Simulation summary

intermetallic Sc5Ir6Sn (No. 12), neutral B interstitial (B(i)), 24-atom cell, from the pure elements; r2SCAN+SOC (remark: doubtful: it includes the strain energy of another functional's geometry); formation energy 1.93 eV
Tl6SI4 (No. 128), neutral Tl vacancy (VTl) (site 2 of 2), 44-atom cell, from the pure elements; r²SCAN (remark: doubtful: a missing or small moment may come from starting with too little spin, or none); formation energy 1.98 eV
Hf3TaAl2C2 (P3m1), neutral Hf vacancy (site 1 of 3), 32-atom cell, from the pure elements; optB88-vdW (remark: doubtful: it includes the strain energy of another functional's geometry); formation energy 4.55 eV
lanthanum yttrium oxide La3YO6 (No. 148), Ti atom occupying an Y lattice site (TiY) (site 1 of 2), 1 in 4; r2SCAN0; net spin moment of the cell 1 μB; largest spin moment on one atom 0.727 μB
alpha-Ti3C2Si, Ga atom occupying a Si lattice site (GaSi), 1 in 8; HSE06 (remark: doubtful: it includes the strain energy of another functional's geometry); substitution energy -0.01 eV
AlGaS2Te (No. 8); optB86b-vdW; density of states within about 0.4 eV of the Fermi level 0.129 states/eV per atom
Co2C (Pnnm); SevenNet-0 (machine-learned potential); volume 9.1 Å³ per atom [expt.: volume 9.38 Å³/atom (diffraction)]
calcium manganese fluoride CaMnF5 (No. 15), Sn atom occupying a Mn lattice site (SnMn), 1 in 4; r2SCAN+rVV10 (remark: not the ground state); net spin moment of the cell 13 μB; largest spin moment on one atom 3.831 μB
SnI2O6F2, P atom occupying an O lattice site (PO) (site 1 of 3) in a sheet, 1 in 18; HSE06; lattice constant a 5.580 Å; lattice constant b 6.265 Å; height between the outermost atoms 3.373 Å; mean distance from the doped site to its 2 nearest neighbours 2.514 Å; change in area per atom 1.898 %
Ga2Te5 (digallium pentatelluride) (No. 87), Nb atom occupying a Te lattice site (NbTe) (3-fold site), 1 in 20; r²SCAN; net spin moment of the cell 1 μB; largest spin moment on one atom 0.669 μB
scandium silver germanide ScAgGe (No. 187), (11-20) surface, 10.8 Å film; r²SCAN; surface energy 1.34 J/m²
intermetallic CaMg2Cu2 (No. 139); HSE06; density of states within about 0.4 eV of the Fermi level 0.385 states/eV per atom
YFe6Si6 (P6/mmm), Sn substituting for Si (site 2 of 3), 1 in 18; GGA-PBEsol; density of states within about 0.4 eV of the Fermi level 0.808 states/eV per atom; spin polarisation near the Fermi level -47.96 %; net spin moment of the cell 19.89 μB; largest spin moment on one atom 1.236 μB
Cs2GeAs2 (No. 72), neutral Ge antisite on the As site (GeAs), 30-atom cell; r2SCAN+rVV10; net spin moment of the cell 1 μB; largest spin moment on one atom 0.285 μB
ZnGeO3 (Pnma), Ru substituting for Ge, 1 in 8; r2SCAN+D3(BJ)-ATM; net spin moment of the cell 2 μB; largest spin moment on one atom 1.247 μB
thallium mercury tin telluride Tl2HgSnTe4 (No. 121), (100) surface, 12.6 Å film; HSE06; theoretical smallest direct gap 1.354 eV